Calculated properties

r²SCAN+U gives MgNi2F6 (space group #136) a max. atomic moment of 1.75 μB, a magnetisation μ0M of 0.00 T and a FM stabilisation energy against the most favourable competing order of -8 meV per magnetic atom.
DFT-r2SCAN gives Ti6TlSb (space group #38) a max. atomic moment of 0.93 μB, a magnetisation μ0M of 0.00 T and an absolute spin polarisation at the Fermi level of 0.00 %.
DFT-r2SCAN predicts that Fe4Ni (space group #87) has a max. atomic moment of 2.88 μB, a magnetisation μ0M of 2.40 T, an absolute spin polarisation at the Fermi level of 56 % and a FM stabilisation energy against the most favourable competing order of 198 meV per magnetic atom. In experiments on Fe0.8Ni0.2 (alloy), the saturation moment per atom is 2.22 μB.
DFT-r2SCAN gives lambda-WFe2 a max. atomic moment of 2.66 μB, a magnetisation μ0M of 1.56 T, an absolute spin polarisation at the Fermi level of 10 % and a FM stabilisation energy against the most favourable competing order of 43 meV per magnetic atom.
DFT-r2SCAN gives MnNi6Zn (space group #123) a max. atomic moment of 3.48 μB, a magnetisation μ0M of 0.88 T, an absolute spin polarisation at the Fermi level of 40 % and a FM stabilisation energy against the most favourable competing order of 39 meV per magnetic atom.
r²SCAN+U predicts that Ruddlesden-Popper Sr3Fe2O6 (space group I4/mmm) has a max. atomic moment of 3.73 μB, a magnetisation μ0M of 0.00 T and a FM stabilisation energy against the most favourable competing order of -203 meV per magnetic atom.
r²SCAN+U gives AlTi2O5 (space group #63) (remark: the magnetic order is undecided) a max. atomic moment of 0.34 μB, a magnetisation μ0M of 0.13 T and a FM stabilisation energy against the most favourable competing order of 1 meV per magnetic atom.
r²SCAN+U predicts that α-NaFeO2 (space group #166) has a max. atomic moment of 4.03 μB, a magnetisation μ0M of 0.00 T and a FM stabilisation energy against the most favourable competing order of -1 meV per magnetic atom. When it is measured, the saturation moment per atom is 1.25 μB (in a saturating field, pulsed-field magnetization to 25 T). When NaFeO2 (β, Pna21) is measured, the ordered moment is 4.2 μB (for Fe, 290 K).
DFT-r2SCAN predicts that FeAlSi (space group P4mm) has a max. atomic moment of 0.83 μB, a magnetisation μ0M of 0.00 T, an absolute spin polarisation at the Fermi level of 0.00 % and a FM stabilisation energy against the most favourable competing order of -7 meV per magnetic atom.
r²SCAN+U predicts that BiNiO(AsO4) (space group #2) has a max. atomic moment of 1.71 μB, a magnetisation μ0M of 0.00 T and a FM stabilisation energy against the most favourable competing order of -4 meV per magnetic atom.
DFT-r2SCAN gives BaFe2O4 (space group #36) a max. atomic moment of 3.48 μB, a magnetisation μ0M of 0.00 T and a FM stabilisation energy against the most favourable competing order of -452 meV per magnetic atom. Experimentally, it has an ordered moment of 4.58 μB (for Fe).
DFT-r2SCAN gives FeCo3B4 (space group Pm) (remark: the magnetic order is undecided) a max. atomic moment of 1.67 μB, a magnetisation μ0M of 0.20 T, an absolute spin polarisation at the Fermi level of 52 % and a FM stabilisation energy against the most favourable competing order of 1 meV per magnetic atom.
DFT-r2SCAN gives Cs2Mn3S4 (space group #72) a max. atomic moment of 4.13 μB, a magnetisation μ0M of 0.00 T and a FM stabilisation energy against the most favourable competing order of -273 meV per magnetic atom.
r²SCAN+U gives LiCuPO4 (space group #82) a max. atomic moment of 0.74 μB, a magnetisation μ0M of 0.15 T and a FM stabilisation energy against the most favourable competing order of 1 meV per magnetic atom.
DFT-HSE06 predicts that MgFeCrO4 (space group Imma) has a max. atomic moment of 4.05 μB, a magnetisation μ0M of 0.32 T and a FM stabilisation energy against the most favourable competing order of -34 meV per magnetic atom.
r²SCAN+U predicts that Ca2CoSi2O7 (space group #113) has a max. atomic moment of 2.50 μB, a magnetisation μ0M of 0.00 T and a FM stabilisation energy against the most favourable competing order of -3 meV per magnetic atom. In the lab, it shows an ordered moment of 3.1 μB (melilite (averaged tetragonal structure), single crystal, for Co, 2 K, single-crystal neutron diffraction).
DFT-r2SCAN predicts that ScVMo (space group #74) has a max. atomic moment of 1.55 μB, a magnetisation μ0M of 0.00 T, an absolute spin polarisation at the Fermi level of 0.00 % and a FM stabilisation energy against the most favourable competing order of -19 meV per magnetic atom.
DFT-r2SCAN gives MnAl5 (space group C2/m) a max. atomic moment of 3.28 μB, a magnetisation μ0M of 0.00 T, an absolute spin polarisation at the Fermi level of 0.00 % and a FM stabilisation energy against the most favourable competing order of -99 meV per magnetic atom.
HSEsol gives La2CuFeO6 (space group #148) a max. atomic moment of 3.81 μB and a magnetisation μ0M of 0.31 T.
DFT-r2SCAN predicts that Ni2SiO4 (space group Fd-3m) has a max. atomic moment of 1.65 μB, a magnetisation μ0M of 0.00 T and a FM stabilisation energy against the most favourable competing order of -4 meV per magnetic atom. In the lab, Ni2SiO4 (Pnma) shows an ordered moment of 2.03 μB (for Ni, 2 K, neutron powder diffraction).
DFT-r2SCAN predicts that FeCo4Ga5 (space group #123) has a max. atomic moment of 2.41 μB, a magnetisation μ0M of 0.00 T, an absolute spin polarisation at the Fermi level of 2 % and a FM stabilisation energy against the most favourable competing order of -15 meV per magnetic atom.
r²SCAN+U predicts that YCoW2O8 (space group #3) (remark: the magnetic order is undecided) has a max. atomic moment of 2.57 μB, a magnetisation μ0M of 0.00 T and a FM stabilisation energy against the most favourable competing order of -44 meV per magnetic atom.
DFT-r2SCAN gives Cr3GaN (space group P-4m2) a max. atomic moment of 2.43 μB, a magnetisation μ0M of 0.00 T, an absolute spin polarisation at the Fermi level of 0.00 % and a FM stabilisation energy against the most favourable competing order of -235 meV per magnetic atom.
DFT-r2SCAN gives Mn3Co4Ge6 (space group #35) a max. atomic moment of 3.99 μB, a magnetisation μ0M of 0.70 T, an absolute spin polarisation at the Fermi level of 16 % and a FM stabilisation energy against the most favourable competing order of 8 meV per magnetic atom.